{"compound": "Sc₆In₂B", "space_group": "No. 225", "method": "r2SCAN meta-GGA", "D_calc [g cm⁻³]": 4.35, "energy relative to competing phases [meV atom⁻¹]": -8, "E_coh per atom [eV/atom]": 4.40, "N(E_F) [per eV per atom]": 0.74}
{"compound": "In₀.₁₂₅Al₀.₆₂₅Ga₀.₂₅As₀.₅Sb₀.₅–InP heterointerface, strained to InP (001)", "method": "HSE06 + SOC", "E_c(second layer) - E_c(first layer) [eV]": -0.728, "E_v(first layer) - E_v(second layer) [eV]": 0.588, "theoretical band gap of the first layer [eV]": 1.52, "theoretical band gap of the second layer [eV]": 1.38}
{"compound": "Sc₆Mg₂O", "space_group": "No. 225", "method": "DFT (PBEsol)", "D_calc [g cm⁻³]": 3.04, "energy relative to competing phases [meV atom⁻¹]": 45, "N(E_F) [per eV per atom]": 1.07}
{"compound": "orthorhombic V₂MoO₈(010) on cubic InP(111)B", "method": "r2SCAN+rVV10 with HSE06 band edges", "E_v(film) - E_v(substrate) [eV]": -1.80, "E_c(film) - E_c(substrate) [eV]": -1.24}
{"compound": "β-FeSi₂(110) with a monoclinic Ni₃Sn₄(001) overlayer", "method": "r2SCAN+rVV10", "remark": "this method failed a lab check: work of separation", "separation work [J/m^2]": 2.21}
{"compound": "V(110) on ZrO2(001) (tetragonal zirconia structure)", "method": "r2SCAN+rVV10 with HSE06 band edges", "Schottky barrier height for electrons [eV]": 1.02}
{"compound": "Al0.625Ga0.375N/GaN on Al0.625Ga0.375N(0001)", "method": "HSE06 + SOC", "remark": "this method failed a lab check: barrier for holes", "E_v(first layer) - E_v(second layer) [eV]": -0.557}
{"compound": "In0.375Ga0.625As0.0625Sb0.9375/In0.0625Ga0.9375Sb on In0.125Al0.875Sb(001)", "method": "HSE06 + SOC", "E_c(second layer) - E_c(first layer) [eV]": 0.0967, "E_v(first layer) - E_v(second layer) [eV]": -0.0192, "theoretical band gap of the first layer [eV]": 0.246, "theoretical band gap of the second layer [eV]": 0.324}
{"compound": "hexagonal Hf(0001) on a cubic BaSnO₃(100) substrate, lattice match 3", "method": "r2SCAN+rVV10 with HSE06 band edges", "remark": "this method failed a lab check: a barrier's change between two metals on one substrate", "Schottky barrier height for electrons [eV]": -0.815, "Schottky barrier height for holes [eV]": 3.40}
{"compound": "Ti₃Hg₃B₄", "space_group": "No. 164", "method": "a learned potential, on a structure that the potential relaxed and DFT didn't", "volume of the MLFF-optimized structure without DFT optimization [Å³/atom]": 12.87, "energy of formation ΔE_f from a machine-learned interatomic potential at the geometry optimized with that potential rather than DFT [eV/atom]": -0.660, "MLIP energy above competing phases (MLIP-relaxed structure, no DFT relaxation) [meV atom⁻¹]": 9}
{"compound": "hexagonal MoSe₂(0001) with a tetragonal GeO₂(100) overlayer", "method": "r2SCAN+rVV10", "separation work [J/m^2]": 0.317, "minimum atom–atom distance between film and substrate [Å]": 3.15, "interfacial dipole [eV]": 0.482}
{"compound": "Fm-3m CsF(100) on Fm-3m NaBr(100)", "method": "r2SCAN+rVV10", "separation work [J/m^2]": 0.279, "minimum atom–atom distance between film and substrate [Å]": 2.57, "interfacial dipole [eV]": -2.92}
{"compound": "tetragonal CuAl₂(110) with a rhombohedral PdCoO₂(0001) overlayer, lattice match 2", "method": "r2SCAN+rVV10", "separation work [J/m^2]": 5.69, "minimum atom–atom distance between film and substrate [Å]": 2.43, "Φ(film) − Φ(substrate) [eV]": 0.0525}
{"compound": "a-La₀.₇Al₀.₃O₁.₅ on a 4H-SiC substrate", "method": "r2SCAN with hybrid band edges", "remark": "a learned potential made the glass; this method failed a lab check: barrier for electrons", "E_c(insulator) - E_c(semiconductor) [eV]": 0.411}
{"compound": "trigonal Se(10-10) with a monoclinic HfO₂(10-1) overlayer", "method": "r2SCAN+rVV10", "separation work [J/m^2]": 0.501, "minimum atom–atom distance between film and substrate [Å]": 2.33, "interfacial dipole [eV]": 0.360}
{"compound": "In0.5625Ga0.4375As/In0.6875Al0.3125As0.3125P0.6875 on InP(001)", "method": "HSE06 + SOC", "E_c(second layer) - E_c(first layer) [eV]": 0.581, "E_v(first layer) - E_v(second layer) [eV]": 0.411, "theoretical band gap of the first layer [eV]": 0.601, "theoretical band gap of the second layer [eV]": 1.59}
{"compound": "Fd-3m C(100) on R-3m NaInS2(10-14)", "method": "r2SCAN+rVV10", "separation work [J/m^2]": 1.01, "minimum atom–atom distance between film and substrate [Å]": 1.83, "interfacial dipole [eV]": 1.66}
{"compound": "In₀.₁₈₇₅Ga₀.₈₁₂₅As₀.₂₅Sb₀.₇₅–AlSb heterointerface, strained to GaSb (001)", "method": "HSE06 + SOC", "E_c(second layer) - E_c(first layer) [eV]": 0.785, "E_v(first layer) - E_v(second layer) [eV]": 0.358, "theoretical band gap of the first layer [eV]": 0.313, "theoretical band gap of the second layer [eV]": 1.46}
{"compound": "hexagonal WS₂(0001) on tetragonal CuInSe₂(110)", "method": "r2SCAN+rVV10 with HSE06 band edges", "E_v(film) - E_v(substrate) [eV]": 0.0734, "E_c(film) - E_c(substrate) [eV]": 0.836}
{"compound": "Fe₃Si", "space_group": "No. 225", "method": "r2SCAN meta-GGA", "average volume per atom [Å³/atom]": 11, "expt.": "volume = 11.24 Å³/atom (diffraction)"}
{"compound": "cubic PtAl(100) with a fcc Cu(100) overlayer", "method": "r2SCAN+rVV10", "separation work [J/m^2]": 3.11, "minimum atom–atom distance between film and substrate [Å]": 2.43, "Φ(film) − Φ(substrate) [eV]": 0.154}
{"compound": "tetragonal ZrO₂(001) with a bcc W(110) overlayer, lattice match 3", "method": "r2SCAN+rVV10", "remark": "this method failed a lab check: work of separation", "separation work [J/m^2]": 2.22}
{"compound": "BePt electrode on a-ZrO₂", "method": "r2SCAN meta-GGA", "remark": "a learned potential made the glass", "Φ_m of the separated electrode [eV]": 4.27, "unrelaxed work of adhesion [J/m^2]": 2.63}
{"compound": "chalcopyrite CuAlTe₂(001) on cubic CdS(100), lattice match 2", "method": "r2SCAN+rVV10 with HSE06 band edges", "E_v(film) - E_v(substrate) [eV]": 1.58, "E_c(film) - E_c(substrate) [eV]": 1.58}